Simulation summary

formula  space group  case  method  result  expt.
Ti2MoWCN  Imm2  +1.5% biaxial strain in the (001) plane  rSCAN  density of states within about 0.2 eV of the Fermi level 0.791 states/eV per atom; energy relative to the unstrained cell 8.091 meV/atom; mean in-plane stress, positive in tension 6.274 GPa  -
SnWO₅  I4mm, No. 107  -  DFT (PBE)  lattice constant a 5.342 Å; lattice constant c 9.378 Å; density 4.746 g/cm³; mean distance to the nearest neighbour 1.872 Å  -
CsCl-type TiCo  -  -  r2SCAN meta-GGA  density of states within about 0.2 eV of the Fermi level 0.603 states/eV per atom; mean Fermi velocity 4.181 10⁵ m/s; spin polarisation near the Fermi level 64.86 %; largest spin moment on one atom 1.364 μB  -
ZnTe (zinc telluride)  -  -1.5% axial strain in the [110] direction  MACE-MPA-0 (machine-learned potential)  energy relative to the unstrained cell 1.211 meV/atom; uniaxial stress, positive in tension -0.869 GPa  -
2H-tungsten diselenide  P6₃/mmc, No. 194  -  PET-OMat-S+D3(BJ) (machine-learned potential)  lowest optical phonon at the zone centre (negative if imaginary) 22.09 cm⁻¹  -
beta-Fe₂PO₅  -  -0.5% axial strain in the [110] direction  DFT (PBEsol)  density of states within about 0.4 eV of the Fermi level 0.522 states/eV per atom; largest spin moment on one atom 3.538 μB; energy relative to the unstrained cell 0.136 meV/atom; uniaxial stress, positive in tension -0.885 GPa  unstrained Fe2PO5 (Pnma): ordered moment = 4.22 μB (for Fe, the larger of two iron sites, at 12.1 K)
GdS  Fm-3m  -  DFT (PBEsol)  volume 21.0 Å³ per atom  -
Mg₂ZnO₃  P3̄m1, No. 164  +1.6% strain along [11̄00], no Poisson relaxation  DFT (PBE)  electron effective mass 0.29 electron masses  -
austenitic Ni₂MnGa  -  +1% (001) biaxial strain, out-of-plane dimension fixed  DFT (PBE)  computed band gap 0.00 eV  unstrained Ni2MnGa (phase not stated): band gap = 0 eV (metallic, no gap)
Ba4Y2ScAlSe10  Cm  -  r2SCAN meta-GGA  density 4.947 g/cm³; mean distance to the nearest neighbour 2.774 Å; lattice constant a 18.26 Å; lattice constant b 4.278 Å; lattice constant c 13.66 Å; β of the conventional cell 91.77 °  -
WMoSe₄  P6̄m2, No. 187  +1.6% (0001) biaxial strain, out-of-plane dimension fixed  rev-vdW-DF2  mean distance to the nearest neighbour 2.554 Å; shortest distance from Se to its first shell of neighbours 2.551 Å; longest distance from Se to its first shell of neighbours 2.557 Å  -
ScB₄N₅  R3m, No. 160  -  SevenNet-0 (machine-learned potential)  lowest optical phonon at the zone centre (negative if imaginary) -101.9 cm⁻¹  -
zinc-blende aluminum nitride  -  biaxial ε∥ = -2%, (111) plane  DFT (PBE)  lowest optical phonon at the zone centre (negative if imaginary) 656.1 cm⁻¹; mean electronic relative permittivity 4.579; long-wavelength refractive index (mean over directions) 2.140; birefringence (extraordinary less ordinary index) 0.021  unstrained AlN (P63mc): refractive index = 2.15 (infrared); unstrained AlN (zinc blende, F-43m): electronic permittivity = 4.2
Ba₂ZrTiO₆  P4/mmm, No. 123  biaxial ε∥ = -1.6%, (100) plane  DFT (PBEsol)  volume 13.3 Å³ per atom  -
SrCaNb₂O₆  P4/mmm, No. 123  -  MACE-MPA-0 (machine-learned potential)  lowest optical phonon at the zone centre (negative if imaginary) -157.7 cm⁻¹  -
Co₂CrFe₃O₈  R3̄m, No. 166  +1.5% (0001) biaxial strain, out-of-plane dimension fixed  DFT (PBE)  magnetic moment 0.66 μB per atom  unstrained CoFe1.5Cr0.5O4 (alloy, Fd-3m): saturation moment per atom = 0.416 μB (5 K, SQUID hysteresis loop to 5 T)